At the GGA-PBEsol level, MgZnO2 (Cm) (-3% [100] uniaxial strain) shows an E_strained − E_unstrained of 3.869 meV/atom and a uniaxial tensile stress (negative in compression) of -3.237 GPa.

According to GGA-PBE, Sn3HfO8 (P2) has a V/N of 13 Å^3/atom.

At the vdW-DF-C09 level, marcasite-type ruthenium diantimonide (remark: doubtful: so small a gap may close between the k-points) shows a calculated energy gap of 0.0 eV. In the lab, RuSb2 (Pnnm) shows a band gap of 0.29 eV (orthorhombic marcasite-type, single crystal, electrical resistivity).

At the PET-OMat-S (machine-learned potential) level, Na2HfWO6 (C2) shows a V/N of 14 Å^3/atom.

According to PBE+D3(BJ), a sheet of InGaSe2 has a calculated energy gap of 1.8 eV.

At the GGA-PBEsol level, LaPdCu4 (R3m) (pressure: 12 GPa) shows a V/N of 14 Å^3/atom.

According to GGA-PBE, Ag2Cu3NiSn2 (Pm) has an enthalpy of formation of 0.0 eV atom⁻¹.

According to GGA-PBEsol, a sheet of Ga2SeS (both in-plane lattice constants changed by +1.5%) has a calculated min. direct gap of 2.067 eV.

At the HSE06@PBE level, aluminum tantalate (AlTaO4) (P21) shows a calculated min. direct gap of 4.949 eV.

At the GGA-PBEsol level, Mg4VN4 (P-43m) (+2.4% biaxial strain in the (001) plane, other dimensions held) shows a density of states N(E) averaged over approximately EF ± 0.2 eV of 0.335 states/eV per atom, a spin polarisation of the electronic states near the Fermi level of 99.83 %, a largest local magnetic moment (spin contribution) of 1.012 μ_B, an E_strained − E_unstrained of 13.11 meV/atom and a direction-averaged in-plane stress σip (positive for tension) of 7.026 GPa.

At the GGA-PBE level, CaCdAsBr (P-6m2) (remark: doubtful) shows a GH of 10.29 GPa, a Young's modulus E in the Hill approximation of 28.06 GPa, a C11 of 51.77 GPa, a C12 of 42.06 GPa, a C13 of 10.08 GPa and a C33 of 78.96 GPa.

According to GGA-PBEsol, cubic strontium cobaltite (under biaxial strain of +2% in the (111) plane) has a magnetization M of 0.5 μB per atom. In experiments on unstrained SrCoO3 (cubic perovskite, Pm-3m), the saturation moment per atom is 0.5 μB.